Computed values

According to DFT (PBEsol), TiSiO4 (space group F-43m, cubic) has a formation enthalpy of -2.95 eV/atom. According to HSE06+D3(BJ), SiC (space group Cmmm, orthorhombic) (external pressure of 8 GPa) has a volume of 13.4 Å3/atom. In the lab, SiC (R3m) at ambient pressure shows a volume of 10.33 Å³/atom (diffraction). At the r²SCAN+SOC level, Al3GaLa (space group I4mm, tetragonal) shows a D(E) averaged from about 0.2 eV below to about 0.2 eV above EF of 0.482 states/eV per atom. At the DFT (PBEsol) level, Zr2MoPd (space group P4/mmm) shows a lowest q = 0 optical phonon frequency ν_opt (minus sign if imaginary) of 97.56 cm^-1.